r2SCAN+rVV10 gives TiSn3SSe7 (space group Pm) a formation energy of -0.6 eV/atom.
GGA-PBEsol gives purple plague (AuAl2) (space group Fm-3m) (-2% uniaxial strain along [110]) a density of states within about 0.2 eV of the Fermi level of 0.303 states/eV per atom, a mean Fermi velocity of 10.73 10⁵ m/s, an energy relative to the unstrained cell of 2.090 meV/atom and a uniaxial stress, positive in tension of -1.949 GPa.
N12 gives mercury tin zinc telluride (HgSnZn2Te4) (space group C2/m) a calculated band gap of 0.0 eV.
GGA-PBEsol gives Ba3Sc4O9 (space group R3) (on the lattice of Sr3Sc4O9) a hole mass (harmonic mean over directions) of 1.171 m_e.
MACE-MPA-0 (machine-learned potential) gives Sc3As2Bi (space group P6_3/mmc) (remark: without LO-TO splitting) a highest zone-center phonon frequency of 239 cm-1.
GGA-PBEsol gives rock-salt YSe (space group Fm-3m) (-1.6% uniaxial strain along [001]) a volume of 23 Å³/atom. When unstrained YSe (Fm-3m) is measured, the volume is 23.19 Å³/atom (diffraction).
mTASK predicts that BaSbO3 (space group C2/m) has a calculated band gap of 1.2 eV. Measurements on BaSbO3 (breathing-distorted cubic perovskite, Fm-3m) find a smallest direct gap of 2.54 eV (powder, 300 K, diffuse reflectance spectroscopy).
BEEF-vdW predicts that titanium molybdenum tin sulfide (TiMoSnS6) (space group R3) (remark: doubtful: the gap is so narrow that the bands may be inverted) has a hole mass (harmonic mean over directions) of 0.836 m_e.
HSE gives manganese titanium fluoride (MnTiF6) (space group P-1) (remark: doubtful) a hole mass (harmonic mean over directions) of 1.622 m_e.
r²SCAN predicts that cesium sodium zinc fluoride (Cs2NaZnF6) (space group Fm-3m) has a volume of 16 Å³/atom.
LDA gives ScBr2I (space group C2/m) (-2.4% biaxial strain in the (001) plane) a mean electron effective mass of 1.13 m_e.
r²SCAN gives intermetallic Fe3Pt2PdNi6 (space group Pmm2) (under 10 GPa pressure) a net magnetic moment of 1.3 μB/atom.